In experiments on MgLa (Pm-3m), the volume is 31.05 Å³/atom (diffraction). When B2 MgLa in Pm3̄m is calculated with vdW-DF-cx, the average volume per atom is 30.0 Å³/atom.
When ordered ZnSe₀.₅Te₀.₅ in R3m (+2.4% (0001) biaxial strain) is calculated with GGA-PBEsol, the average volume per atom is 25.9 Å³/atom.
When NiPtCoCu in Pmmm is calculated with GGA-PBE, the average volume per atom is 12.6 Å³/atom.
We ran r²SCAN on Zr₂PbBaO₆ in Fm3̄m and found that its average volume per atom is 14.6 Å³/atom.
When CaLa2BiO6 in R-3 is calculated with r2SCAN+rVV10, the average volume per atom is 15.9 Å³/atom.
We ran GGA-PBE on Al₂Hf₄CN in P3̄m1 and found that its average volume per atom is 16.1 Å³/atom.
As measured, LaS (Fm-3m) has a volume of 24.24 Å³/atom (diffraction). When rock-salt lanthanum monosulphide is calculated with PET-OMAD-S (machine-learned potential), the average volume per atom is 24.7 Å³/atom.
We ran PET-MAD-S 1.6 (machine-learned potential) on Zn₂HgCd₃Te₆ in P3m1 (P = 4.5 GPa) and found that its average volume per atom is 30.1 Å³/atom.
When Cu₃VTi₂ in P3m1 (P = 15 GPa) is calculated with PET-MAD-S 1.6 (machine-learned potential), the average volume per atom is 12.4 Å³/atom.
When TiWNi4 in C2/m (+2% biaxial strain in the (010) plane) is calculated with MACE-MPA-0 (machine-learned potential), the average volume per atom is 12.7 Å³/atom.
When IrPtSi2 in P21/m (+2% biaxial strain in the (010) plane) is calculated with LDA, the average volume per atom is 14.6 Å³/atom.
In the lab, SiC (R3m) shows a volume of 10.36 Å³/atom (diffraction). When SiC in C2/m is calculated with GFN1-xTB (tight binding), the average volume per atom is 11.5 Å³/atom.
Experimentally, V2O5 (Pmmn) at ambient pressure has a volume of 12.65 Å³/atom (diffraction). When V₂O₅ (divanadium pentoxide) in I4/mmm (P = 5 GPa) is calculated with GGA-PBE, the average volume per atom is 15.0 Å³/atom.
When PtTaS₄ in P2/m (P = 6 GPa) is calculated with optB88-vdW, the average volume per atom is 18.1 Å³/atom.
We ran GGA-PBEsol on Al₂ScBN₄ in P3m1 and found that its average volume per atom is 10.3 Å³/atom.
When LiRhPtBi in F-43m is calculated with GGA-PBEsol, the average volume per atom is 16.3 Å³/atom.
In experiments on Pt (Fm-3m), the volume is 15.09 Å³/atom (diffraction). We ran GGA-PBEsol on Pt (platinum) and found that its average volume per atom is 15.0 Å³/atom.
When ordered Hg₀.₅Zn₀.₅Te in P3m1 is calculated with PET-OMat-S (machine-learned potential), the average volume per atom is 33.2 Å³/atom.
We ran GGA-PBEsol on Na2LiSbO4 in P-6m2 (+0.5% biaxial strain in the (0001) plane) and found that its average volume per atom is 13.0 Å³/atom.
When Al4P3As in R3m is calculated with GFN1-xTB (tight binding), the average volume per atom is 21.5 Å³/atom.
When BiLaK in I4/mmm is calculated with PET-OMAD-S (machine-learned potential), the average volume per atom is 39.9 Å³/atom.
We ran PET-OMat-S+D3(BJ) (machine-learned potential) on Sc₃Y₂N₅ in R3̄m (+0.5% (0001) biaxial strain) and found that its average volume per atom is 12.6 Å³/atom.
When MgZn3Te4 in Cm is calculated with GGA-PBE, the average volume per atom is 30.8 Å³/atom.
We ran WC on MoCoSi in F-43m and found that its average volume per atom is 13.9 Å³/atom.